Calculated properties

Within r2SCAN, the Hf-Pt-Pd compound Hf$_{2}$Pt$_{3}$Pd [P4mm] is found to have a unit cell dimension a of 3.434 Å, a lattice parameter c of 8.694 Å, a mass per unit volume of 16.98 g/cm^3, an average distance from each atom to its closest neighbor of 2.781 Å and a separation of the closest pair of atoms of 2.767 Å.

Within r2SCAN, phosphorus at the sulfur position ($\mathrm{P_{S}}$) (next to 2 Nb and 1 W) in a sheet of niobium tungsten tin sulfide (NbWSnS$_{6}$) (site fraction 1/30) is found to have a unit cell dimension a of 3.371 Å, a b of 17.74 Å, a thickness between the outermost atoms of 3.250 Å, an average bond length at the dopant site (3 nearest neighbors) of 2.433 Å and a per-atom area change ΔA/A$_{0}$ of -0.020 %.

β-indium monoselenide was studied in r2SCAN+D3(BJ), where its unit cell dimension a equals 4.021 Å and its lattice parameter c equals 17.04 Å. Measurements on it find a = 4, c = 16.62 Å (powder, X-ray diffraction).

Nitrogen at the sulfur position ($\mathrm{N_{S}}$) (site 2 of 8) in beryllium cadmium zinc sulfide (BeCdZn$_{2}$S$_{4}$) [Cm] (3.12% N doping) was studied in r2SCAN, where its unit cell dimension a equals 25.16 Å, its b equals 3.757 Å, its lattice parameter c equals 6.546 Å, its average bond length at the dopant site (4 nearest neighbors) equals 1.956 Å and its relative change in volume per atom equals -1.865 %.

Within r2SCAN, cadmium at the tantalum position ($\mathrm{Cd_{Ta}}$) in AlB2-type tantalum diboride [P6/mmm] (site fraction 1/24) is found to have a unit cell dimension a of 3.086 Å, a lattice parameter c of 3.340 Å, an average bond length at the dopant site (12 nearest neighbors) of 2.477 Å and a relative change in volume per atom of 0.757 %.

Within PBEsol, the Co-Ni-Cu-Al compound CoNi$_{2}$CuAl$_{4}$ [P4mm] is found to have a unit cell dimension a of 2.875 Å and a lattice parameter c of 11.51 Å.

Arsenic at the sulfur position ($\mathrm{As_{S}}$) (site 4 of 4) in tantalum niobium tungsten sulfide (Ta$_{2}$NbWS$_{8}$) [Pmm2] (site fraction 1/32) was studied in r2SCAN+D3(BJ), where its unit cell dimension a equals 3.294 Å, its b equals 12.27 Å, its lattice parameter c equals 5.700 Å, its average bond length at the dopant site (3 nearest neighbors) equals 2.565 Å and its relative change in volume per atom equals 0.262 %.

Scandium at the molybdenum position ($\mathrm{Sc_{Mo}}$) in MoTiS$_{2}$Te$_{2}$ [P$\bar{6}$m2] (site fraction 1/4) was studied in r2SCAN+rVV10, where its unit cell dimension a equals 3.460 Å, its lattice parameter c equals 13.08 Å, its average bond length at the dopant site (6 nearest neighbors) equals 2.581 Å and its relative change in volume per atom equals 2.280 %.

Within r2SCAN, vanadium molybdenum boride (V$_{2}$MoB$_{6}$) [P6/mmm] is found to have a unit cell dimension a of 5.229 Å and a lattice parameter c of 3.079 Å.

Within r2SCAN, LiNaSiH$_{6}$ [P312] is found to have a unit cell dimension a of 4.652 Å and a lattice parameter c of 4.665 Å.

Within r2SCAN, the Rh-Cu-Ga compound RhCu$_{3}$Ga$_{3}$ [P6$_{3}$/m] is found to have a unit cell dimension a of 7.153 Å, a lattice parameter c of 4.139 Å, a mass per unit volume of 9.103 g/cm^3, an average distance from each atom to its closest neighbor of 2.545 Å and a separation of the closest pair of atoms of 2.527 Å.

A sheet of Ga$_{2}$In$_{2}$S$_{3}$Te$_{3}$ was studied in r2SCAN, where its unit cell dimension a equals 3.941 Å, its b equals 6.663 Å and its thickness between the outermost atoms equals 8.011 Å.

Within r2SCAN, scandium at the zirconium position ($\mathrm{Sc_{Zr}}$) in Zr-Fe-Al compound Zr$_{2}$FeAl$_{3}$ [R$\bar{3}$m] (site fraction 1/8) is found to have a unit cell dimension a of 5.282 Å, a lattice parameter c of 12.67 Å, an average bond length at the dopant site (16 nearest neighbors) of 3.112 Å and a relative change in volume per atom of 0.036 %.

Within HSE06, sulfur at the oxygen position ($\mathrm{S_{O}}$) (site 4 of 5) in scandium aluminum titanium oxide (ScAlTiO$_{5}$) [Cmc2$_{1}$] (site fraction 1/30) is found to have a unit cell dimension a of 3.728 Å, a b of 10.01 Å, a lattice parameter c of 9.852 Å, an average bond length at the dopant site (3 nearest neighbors) of 2.375 Å and a relative change in volume per atom of 2.102 %.

Within PBEsol, the Mn-Co-Sn compound MnCo$_{2}$Sn [Fm$\bar{3}$m] is found to have a unit cell dimension a of 5.901 Å. Experimentally, it has a = 6 Å (L2_1 full Heusler).

ScSb3Se4Te2 [P1] was studied in r2SCAN+D3(BJ), where its unit cell dimension a equals 4.049 Å, its b equals 7.098 Å and its lattice parameter c equals 10.10 Å.

A (010) film of Ta-Ru compound Ta$_{5}$Ru (around 14 Å thick, {110} surface in the parent cubic setting) was studied in PBEsol, where its unit cell dimension a equals 3.204 Å, its b equals 4.609 Å, its average distance from each atom to its closest neighbor equals 2.729 Å and its thickness between the outermost atoms equals 11.34 Å.

Within r2SCAN, a sheet of TeSe$_{2}$ is found to have a unit cell dimension a of 3.954 Å and a thickness between the outermost atoms of 3.305 Å.

Within r2SCAN, zinc at the gallium position ($\mathrm{Zn_{Ga}}$) in GaIn$_{5}$P$_{2}$As$_{4}$ [P3m1] (site fraction 1/4) is found to have a unit cell dimension a of 4.212 Å, a lattice parameter c of 20.75 Å, an average bond length at the dopant site (4 nearest neighbors) of 2.498 Å and a relative change in volume per atom of -0.239 %.

Within r2SCAN, scandium zirconium selenide (ScZr$_{4}$Se$_{8}$) [R$\bar{3}$m] is found to have a unit cell dimension a of 7.533 Å and a lattice parameter c of 19.18 Å.

Within r2SCAN, Ta substituting for Mo in Sr2CaMoO6 [P21/c] (1 in 4) is found to have a unit cell dimension a of 5.761 Å, a b of 5.902 Å, a lattice parameter c of 10.02 Å, an average bond length at the dopant site (6 nearest neighbors) of 1.985 Å and a relative change in volume per atom of 1.031 %.

Within r2SCAN, SnHgAg$_{2}$STe$_{3}$ [Cm] is found to have a unit cell dimension a of 8.811 Å, a b of 9.011 Å and a lattice parameter c of 7.679 Å.

SrRuOsO6 [P312] was studied in PBEsol (remark: doubtful), where its unit cell dimension a equals 5.261 Å, its lattice parameter c equals 5.118 Å, its mass per unit volume equals 6.428 g/cm^3, its average distance from each atom to its closest neighbor equals 1.989 Å and its separation of the closest pair of atoms equals 1.918 Å.

scandium indium aluminum nitride (Sc$_{4}$InAlN$_{6}$) [P2/m] was studied in r2SCAN, where its unit cell dimension a equals 5.491 Å, its b equals 3.168 Å and its lattice parameter c equals 7.657 Å.

Within r2SCAN, the Ti-Pd-Ni-Ga compound TiPdNiGa [F$\bar{4}$3m] is found to have a unit cell dimension a of 6.042 Å, a mass per unit volume of 8.514 g/cm^3, an average distance from each atom to its closest neighbor of 2.616 Å and a separation of the closest pair of atoms of 2.616 Å.

Within PBEsol, germanium at the bismuth position ($\mathrm{Ge_{Bi}}$) in a sheet of BiSb$_{3}$S$_{3}$Te$_{3}$ (site fraction 1/4) is found to have a unit cell dimension a of 4.049 Å, a b of 7.039 Å, a thickness between the outermost atoms of 7.490 Å, an average bond length at the dopant site (6 nearest neighbors) of 2.810 Å and a per-atom area change ΔA/A$_{0}$ of -1.424 %.

Within r2SCAN, Pb substituting for In in YCu4In [F-43m] (1 in 8) is found to have a unit cell dimension a of 7.193 Å, an average bond length at the dopant site (16 nearest neighbors) of 3.049 Å and a relative change in volume per atom of 0.531 %.

Sodium at the indium position ($\mathrm{Na_{In}}$) in TlSe-type GaInTe$_{2}$ [I4/mcm] (site fraction 1/8) was studied in r2SCAN, where its unit cell dimension a equals 8.483 Å and its lattice parameter c equals 6.801 Å.

Within r2SCAN, calcium at the magnesium position ($\mathrm{Ca_{Mg}}$) (site 3 of 3) in magnesium zinc oxide (Mg$_{3}$Zn$_{5}$O$_{8}$) [R3m] (site fraction 1/9) is found to have a unit cell dimension a of 3.245 Å, a lattice parameter c of 63.19 Å, an average bond length at the dopant site (4 nearest neighbors) of 2.186 Å and a relative change in volume per atom of 1.653 %.

Gallium at the indium position ($\mathrm{Ga_{In}}$) in Ge$_{2}$BiInTe$_{5}$ [P3m1] (site fraction 1/4) was studied in r2SCAN+rVV10, where its unit cell dimension a equals 4.211 Å, its lattice parameter c equals 17.54 Å, its average bond length at the dopant site (6 nearest neighbors) equals 2.945 Å and its relative change in volume per atom equals -0.916 %.

Cu substituting for Pd (4-fold site) in Sr2Pd3ZnSi4 [C222] (1 in 9) was studied in r2SCAN, where its unit cell dimension a equals 6.021 Å, its b equals 6.018 Å, its lattice parameter c equals 10.20 Å, its average bond length at the dopant site (4 nearest neighbors) equals 2.510 Å and its relative change in volume per atom equals -0.420 %.

Within r2SCAN, tellurium at the sulfur position ($\mathrm{Te_{S}}$) (3-fold site) in lanthanum copper sulfide (LaCuS$_{2}$) [P2$_{1}$/c] (site fraction 1/16) is found to have a unit cell dimension a of 6.587 Å, a b of 7.393 Å, a lattice parameter c of 7.017 Å, an average bond length at the dopant site (3 nearest neighbors) of 2.663 Å and a relative change in volume per atom of 2.086 %.